With optB88-vdW, we obtain for Mo2STe3 [Imm2] a calculated Eg (direct) of 0.373 eV.
Measurements on unstrained CaF2 (Fm-3m) find a smallest direct gap of 12.1 eV (far-UV reflectance). With PBE0@PBE, we obtain for the calcium fluoride CaF2 [Fm-3m] (-1% uniaxial strain along [001]) a calculated Eg (direct) of 10.26 eV.
With LAK, we obtain for the tin germanide SnGe [I-4m2] a cell volume per atom of 30.9 Å³ per atom.
In experiments on unstrained ZnGeN2 (beta-NaFeO2-type orthorhombic, Pna21), the band gap is 3.4 eV (powder, UV-vis diffuse reflectance). Calculations on beta-NaFeO2-type ZnGeN2 (-0.5% biaxial strain in the (100) plane) with GLLB-SC yield a calculated bandgap energy of 2.78 eV.
With PBE, we obtain for TiSi3O8 [C2] a cell volume per atom of 17.4 Å³ per atom.
Measurements on Ni (Fm-3m) find a C12 of 154.9 GPa (single crystal, 300 K), a C44 of 123.5 GPa (fcc, single crystal, 300 K) and an ordered moment of 0.6 μB (for Ni, reduced to saturation at 0 K). With PBE+rVV10L, we obtain for Ni [Fm-3m] a c12 of 166.1 GPa, a c44 of 136.4 GPa and a largest local spin magnetic moment μ_spin of 0.626 μ_B.
With PBEsol, we obtain for SiSn [P63mc] (at 2 GPa) an a-axis length of 4.195 Å, a cell parameter along the c axis of 20.58 Å, a ρ of 4.663 g/cm3, a nearest-neighbor distance averaged over all atoms of 2.567 Å, a minimum distance from Si to its nearest neighbors of 2.566 Å and a longest Si–X distance (X = first-shell neighbor) of 2.584 Å.
Calculations on CdIn2GeO6 [P-6m2] (at 10 GPa) with r²SCAN yield a density of electronic states g(E) within roughly 0.2 eV on either side of the Fermi level of 0.072 states/eV per atom.
With PBE, we obtain for the magnesium tantalum selenide Mg4Ta2Se9 [P-3c1] (remark: doubtful: it includes the strain energy of another functional's geometry) a ΔHf of -0.90 eV atom⁻¹.
Calculations on the potassium lanthanum hafnium oxide KLaHf2O6 [Amm2] (at 8 GPa, started as Amm2) with HSE06 yield a calculated Eg (direct) of 5.268 eV.
Calculations on BaFe2P2 [I4/mmm] (-3% biaxial strain in the (100) plane) with r²SCAN yield a density of electronic states g(E) within roughly 0.2 eV on either side of the Fermi level of 0.460 states/eV per atom.
Calculations on GeSi2O6 [C222] (+1% biaxial strain in the (001) plane, other dimensions held) with HSE06@PBE yield a calculated bandgap energy of 6.62 eV.